Compound, Space group, System, Theory, Remark, Result, measured
MnFe2Pd, "P-6m2, hexagonal", -, DFT-PBE, doubtful, Drude plasma energy ħω_p along the c axis 3.829 eV; ρ0λ averaged over transport directions 6.871 10⁻¹⁶ Ω m²; basal-plane resistivity scaling figure of merit (ρ0λ) 6.213 10⁻¹⁶ Ω m²; (ρλ)_c 8.717 10⁻¹⁶ Ω m², -
BaSrTi2O6, "Fm-3m, cubic", -, DFT-PBE, doubtful: it includes the strain energy of another functional's geometry, formation energy per atom -3.07 eV per atom, -
ordered Sn0.5Ge0.5, "I-4m2, tetragonal", -, DFT (LDA), -, lowest zone-center optical phonon frequency (negative if imaginary) 62.36 cm-1, -
LaZn, "Pm-3m, cubic", -, DFT-PBEsol, -, cell length a 3.690 Å; crystallographic density Dx 6.752 g cm⁻³; nearest-neighbor distance averaged over all atoms 3.196 Å, a = 3.75 Å (B2 (CsCl type))
Mg2SiO4, "Fd-3m, cubic", -, AM05, -, volume per atom 9.5 Å3/atom, volume 9.36 Å³/atom (diffraction)
PtAl2, "P4/mmm, tetragonal", -, DFT-PBEsol, -, crystallographic density Dx 7.927 g cm⁻³; nearest-neighbor distance averaged over all atoms 2.568 Å; cell length a 4.191 Å; cell length c 2.970 Å; mean Pt-site bond distance (CN = 10) 2.649 Å, PtAl2 (Fm-3m): density 7.963 g/cm³ (X-ray)
BiAlO3, "R-3c, rhombohedral", -, DFT-PBEsol, -, hole effective mass mh* harmonically averaged over directions 1.033 m_0, -
inverse trirutile Mn2TeO6, "P42/mnm, tetragonal", uniaxially strained by -2% along [110], DFT-PBEsol, -, mean lateral strain ε_lat 0.319 %, -
Mg2MnZnO4, "P4mm, tetragonal", -, DFT-PBEsol, not the ground state, lowest zone-center optical phonon frequency (negative if imaginary) 113.6 cm-1, -
tetragonal BiOI, -, -, PBE+D3(BJ), -, total (electronic + ionic) dielectric constant 44.0, -
ScHfNi4, "F-43m, cubic", -, DFT-PBEsol, -, formation energy per atom -0.52 eV per atom, -
AlN, "F-43m, cubic", -, DFT-HSE06, -, theoretical bandgap energy 4.67 eV, "band gap 5.34 eV (zinc blende, indirect)"
NaMnAs, "P4/nmm, tetragonal", +2.4% isotropic strain within the (110) plane, DFT (LDA), -, net spin moment 0.00 μB/atom, -
InTaCl8, P2, on the lattice of LuTaCl8, HSE03, -, theoretical minimum direct band gap 3.232 eV, -
Zn5S3Se2, Cm, +3% uniaxial strain along [001], DFT-r2SCAN, -, volume per atom 21.1 Å3/atom, -
IrNi3Si4, "Pm, monoclinic", -, DFT (LDA), doubtful: it includes the strain energy of another functional's geometry, formation energy per atom -0.62 eV per atom, -
Ge2InSbTe5, "Cm, monoclinic", "+4.5% (100) biaxial strain, out-of-plane dimension fixed", DFT-PBE, -, energy relative to the unstrained structure 22.62 meV/atom; average of the two in-plane principal stresses (tension taken as positive) 2.107 GPa, -
LaYIn2O6, "P3m1, trigonal", at 9 gigapascals, DFT-r2SCAN, -, volume per atom 12.8 Å3/atom, -
MgZn2O3, "I-4m2, tetragonal", +2.4% isotropic strain within the (001) plane, vdW-DF-C09, -, volume per atom 12.0 Å3/atom, -
TiSi2O6, "C222, orthorhombic", -, DFT (LDA), -, formation energy per atom -3.17 eV per atom, -
rocksalt ScN, "Fm-3m, cubic", -, DFT-PBE, -, bulk modulus B 199 GPa, "bulk modulus 221 GPa (powder, synchrotron XRD in a diamond anvil cell to 53.9 GPa)"
V2Se5, "I4/mmm, tetragonal", -, PET-OMat-S (machine-learned potential), -, volume per atom 35.4 Å3/atom, -
NaAgO, "I4/mmm, tetragonal", uniaxially strained by -1% along [001], PET-MAD-S 1.6 (machine-learned potential), -, volume per atom 16.8 Å3/atom, unstrained NaAgO (I4/mmm): volume 17.43 Å³/atom (diffraction)
Ru2PtNiAl4, Pm, -, MACE-MPA-0 (machine-learned potential), doubtful: it relaxed to a cell whose proportions differ from the given one's by over 8%, bulk modulus B 139 GPa, -
L10 NiFe, -, uniaxially strained by -0.75% along [001], DFT-PBEsol, -, density of states N(E) averaged over approximately EF ± 0.2 eV 0.647 states/eV per atom; mean carrier speed at the Fermi energy 4.585 10⁵ m/s; spin polarization around the Fermi energy -45.20 %; largest local magnetic moment (spin contribution) 2.671 μ_B, "unstrained NiFe (alloy, Fm-3m): ordered moment 2.6 μB (for Fe, neutron diffuse scattering)"
Ta4Co7Ge6, Im-3m, -, MACE-MPA-0 (machine-learned potential), -, formation energy per atom -0.28 eV per atom, -
ordered W0.25Mo0.75S2, "Cmcm, orthorhombic", -, PBE+D3(BJ), -, formation energy per atom -0.99 eV per atom, -
In4P3As, Amm2, -, DFT-PBE, -, volume per atom 27.2 Å3/atom, -
MnAs2O6, P-31m, -, DFT-PBEsol, -, largest local magnetic moment (spin contribution) 4.537 μ_B, -
In4NP3, "R3m, rhombohedral", -, GFN1-xTB (tight binding), -, volume per atom 24.4 Å3/atom, -
SnTiWTe6, "Cm, monoclinic", -, DFT-r2SCAN, -, theoretical bandgap energy 0.00 eV, -
ZrSiO4, "I41/a, tetragonal", fixed ZrGeO4 cell, DFT (LDA), doubtful, hole effective mass mh* harmonically averaged over directions 1.545 m_0, -